First-principles data

According to PBE, thallium tetrathiophosphate (Tl₃PS₄) (space group Pnma, no. 62) has an a of 9.151 Å, a lattice constant b of 11.135 Å and a c-axis lattice parameter of 9.251 Å. In the lab, Tl3PS4 (Pnma) shows a = 8.733, b = 10.849, c = 8.959 Å (diffraction, on the paper's own axes). At the LDA level, cadmium germanium phosphide chalcopyrite shows a formation energy of -0.10 eV atom⁻¹. Experimentally, it has a formation enthalpy of -97.2 kJ/mol. At the OFR2 level, hcp hafnium shows a bulk modulus of 114 GPa. Measurements on Hf (P63/mmc) find a bulk modulus of 109 GPa (hcp, polycrystal, 298 K). At the HSE06+D3 level, α-nickel(II) sulfide (remark: D3 may have made this false) shows a C33 of 208 GPa, a C44 of 54.2 GPa and a C66 of 59.7 GPa.